compound & space group & method & average volume per atom [Å3/atom] & measured \\
\hline
HgMnWBr$_7$ & C2/m, #12 & r²SCAN+U+rVV10 & 30.3 & - \\
BaRh$_2$Zn & R-3m, #166 & r²SCAN & 19.1 & - \\
KAsF$_6$ & P-31c, #163 & HSE & 18.5 & KAsF6 (R-3): volume = 14.17 Å³/atom (291 K, diffraction) \\
KAl(BO3)F & P321 & r²SCAN & 13.6 & - \\
Sr$_2$CrWO$_6$ double perovskite & I4/m, #87 & r²SCAN+U & 12.7 & - \\
KNbS$_2$ & P-6m2, #187 & HSEsol & 19.2 & KNbS2 (P63/mmc): volume = 19.65 Å³/atom (diffraction) \\
NbVO$_4$ & P2$_1$2$_1$2$_1$, #19 & r²SCAN+rVV10 & 11.3 & - \\
Rb2CuTi2F12 & P-1 & r²SCAN+U & 14.8 & - \\